Calculated properties

According to r²SCAN, B19 IrW (Pmma, No. 51) (-0.8% (001) biaxial strain) has a unit-cell edge length a of 4.421 angstrom, a lattice parameter b of 2.744 angstrom, a unit-cell edge length c of 4.853 angstrom, a crystallographic density D<sub>x</sub> of 21.21 g cm⁻³, an average distance from each atom to its closest neighbor of 2.704 angstrom and a shortest center-to-vertex distance in the W coordination polyhedron of 2.704 angstrom. Experiment gives IrW (Pmma) a = 4.452, b = 2.76, c = 4.811 Å (diffraction, on the paper's own axes).
At the r²SCAN level, Ta5Ru3 (Cmmm) shows a unit-cell edge length a of 6.383 angstrom, a lattice parameter b of 8.992 angstrom, a unit-cell edge length c of 4.501 angstrom, a crystallographic density D<sub>x</sub> of 15.53 g cm⁻³ and an average distance from each atom to its closest neighbor of 2.737 angstrom.
At the HSE level, Pt<sub>2</sub>SSe (Fmmm, No. 69) (ε_[100] = -1.5%, uniaxial) shows a unit-cell edge length a of 7.081 angstrom, a lattice parameter b of 7.196 angstrom, a unit-cell edge length c of 12.52 angstrom, a crystallographic density D<sub>x</sub> of 10.44 g cm⁻³, an average distance from each atom to its closest neighbor of 2.358 angstrom and a shortest center-to-vertex distance in the S coordination polyhedron of 2.339 angstrom.
According to r²SCAN, Ba<sub>2</sub>Ga<sub>3</sub>Si (P6/mmm, No. 191) (-1% (11-20) biaxial strain) has a unit-cell edge length a of 8.609 angstrom, a unit-cell edge length c of 5.079 angstrom, a crystallographic density D<sub>x</sub> of 5.179 g cm⁻³, an average distance from each atom to its closest neighbor of 2.826 angstrom, a shortest center-to-vertex distance in the Ba coordination polyhedron of 3.537 angstrom and a maximum first-shell Ba–neighbour separation r<sub>max</sub> of 3.584 angstrom.